Calculated properties

We ran r²SCAN on Cu₃Fe₆Mn₅ in P4mm and found that its enthalpy of formation is 0.11 eV per atom.
When KMnO2 in Pnma is calculated with r2SCAN+U+rVV10, the calculated minimum direct band gap is 2.49 eV.
When NaSrFe2O6 in P4/mmm is calculated with r²SCAN, the mass per unit volume is 4.96 g/cm3, the ΔE vs. competing phases is 74 meV/atom, the cohesive energy of the solid is 4.74 eV per atom and the density of states at the Fermi level is 0.26 per eV per atom.
When MgNa₆Se₃S in P6₃mc (gap: HSE06, wavelength: 589, thickness: 500) is calculated with r2SCAN+rVV10 with independent particles and HSE06's gap, where absorption reaches 1 per μm, the photon energy at which the absorption coefficient reaches 1 μm⁻¹ is 3.26 eV.
We ran r²SCAN on PmKF₄ in P4/mmm (remark: 4f moments left out) and found that its net magnetic moment μ is 0.00 μ_B/atom.
We ran HSE06 on NaK₂₀Cs₆F₂₇ in Fm-3m and found that its net magnetic moment μ is 0.00 μ_B/atom.
In experiments on HgSe (F-43m), the cohesive energy is 80 kcal/mol. In experiments on HgSe (sphalerite, F-43m), the density is 8.25 g/cm³. We ran PBE on mercury selenide (HgSe) in Pnma and found that its mass per unit volume is 7.29 g/cm3, its ΔE vs. competing phases is 54 meV/atom and its cohesive energy of the solid is 1.56 eV per atom.
When PdAgKF₆ in P3m1 is calculated with r²SCAN, the mass per unit volume is 5.06 g/cm3, the ΔE vs. competing phases is 27 meV/atom and the cohesive energy of the solid is 3.31 eV per atom.
We ran r²SCAN on NaV2HO2 in P-3m1 and found that its ΔE vs. competing phases is 15 meV/atom and its density of states at the Fermi level is 0.15 per eV per atom.
We ran r2SCAN+U on RuCoLi₄O₆ in C2 and found that its volume per atom is 8.5 Å³/atom.
When Fr2Rb2OBr2 in I4/mmm is calculated with r²SCAN, the enthalpy of formation is -1.60 eV per atom.
In experiments on AgSbS2 (C2/c), the volume is 23.17 Å³/atom (diffraction). We ran r²SCAN on α-AgSbS2 in C2/c and found that its volume per atom is 24.3 Å³/atom.
As measured, ZnAs2 (P21/c) has a band gap of 0.92 eV. We ran r2SCAN+rVV10 on zinc diarsenide (ZnAs₂) in I4₁22 and found that its calculated E_gap is 0.73 eV.
When AgIn5Po8 in C2 (no spin) is calculated with r2SCAN+rVV10, the enthalpy of formation is -0.24 eV per atom.
When Li₂SiS₃ in Cmc2₁ is calculated with r2SCANh, the volume per atom is 19.5 Å³/atom.
When UIrSi in Pnma is calculated with PBEsol (remark: the magnetic order is undecided), the net magnetic moment μ is 0.00 μ_B/atom.
We ran r²SCAN on Be₃Ru₂Fe in P6₃/mmc and found that its bulk modulus B is 205 GPa.
We ran r2SCAN+U on ULuO₄ in R-3m and found that its net magnetic moment μ is 0.00 μ_B/atom.
Experiment gives BaBOF3 (Pnma) a volume of 14.17 Å³/atom (diffraction). We ran r²SCAN on BaBOF₃ in P4₁2₁2 and found that its volume per atom is 12.7 Å³/atom.
We ran HSE06 on Hf2N2Se in P-3m1 and found that its calculated minimum direct band gap is 2.83 eV, its mass per unit volume is 10.31 g/cm3 and its ΔE vs. competing phases is 16 meV/atom.
We ran r²SCAN on Cu₂YbO₂ in I4₁/amd and found that its volume per atom is 13.0 Å³/atom.
When Mn₂YH₆ in F-43m is calculated with r²SCAN, the calculated minimum direct band gap is 1.59 eV.
We ran r²SCAN on lanthanum oxytelluride (La₂O₂Te) in I4/mmm and found that its shear modulus G is 36 GPa and its Young's modulus is 92 GPa.
We ran r2SCAN+rVV10 on β-SeO2 in Pmc21 and found that its ΔE vs. competing phases is -194 meV/atom.